First-principles data

crystal & symmetry & case & method & remark & net moment [μB/atom] & observed \\
\hline
Hf2ZrCrN4 & Pmm2 & - & PBEsol & - & 0.32 & - \\
LaBCrO5 & P3_1 & - & r2SCAN & - & 0.25 & - \\
VTe2 & - & two-dimensional structure & HSE06 & - & 0.45 & - \\
Ni3Pd3InSn & Pmm2 & - & r2SCAN & - & 0.26 & - \\
HfVO4 & Pmc2_1 & +1% uniaxial strain along [001] & r2SCAN & - & 0.17 & - \\
PdRuCo4Pt2 & P2/m & - & WC & - & 1.01 & - \\
K3MnF5 & P4/mbm & - & r2SCAN & - & 0.56 & - \\
VNi3 & I4/mmm & on the lattice of VPd3 & PBEsol & - & 0.00 & - \\
Fe3Co & Cmmm & - & PBEsol & - & 2.22 & Fe3Co (phase not stated): saturation moment per atom 2.5 μB (approximate peak value of Fe-Co alloys near this composition) \\
cubic perovskite BaRuO3 & Pm-3m & - & optB86b-vdW & doubtful & 0.25 & saturation moment per atom 0.16 μB (3C cubic perovskite) \\
Pb2RuSnO6 & C2/m & - & WC & - & 0.20 & - \\
full-Heusler Co2ZrGa & Fm-3m & - & LDA & - & 0.06 & - \\
ordered Ta0.25Nb0.75Co2 & R3m & +0.8% uniaxial strain along [0001] & PBE & doubtful & 0.13 & - \\
NiAs-type CrSb & - & - & LDA & - & 1.33 & - \\
CrSiTe3 & - & two-dimensional structure & PBEsol & - & 0.60 & - \\
Fe3Co2Ni7 & Pmmm & -3% biaxial strain in the (001) plane & PBE & - & 1.30 & - \\
Heusler MnNi2Ge & - & - & SCAN & - & 1.08 & - \\
TiSi2 & Fm-3m & - & r2SCAN & doubtful & 0.27 & - \\
RhCo3 & P-6m2 & - & PBEsol & - & 1.42 & - \\
AlMoCo4 & F-43m & - & PBEsol & doubtful & 0.13 & - \\
CrTaO4 & Cmmm & -2% biaxial strain in the (001) plane & r2SCAN & - & 0.50 & - \\
VSn2S2Se4 & Cm & - & PBE+D3(BJ) & - & 0.13 & - \\
LiNiZr2F11 & C2/m & - & r2SCAN & - & 0.13 & - \\
Fe2RuGa & Fm-3m & - & LDA & - & 1.17 & - \\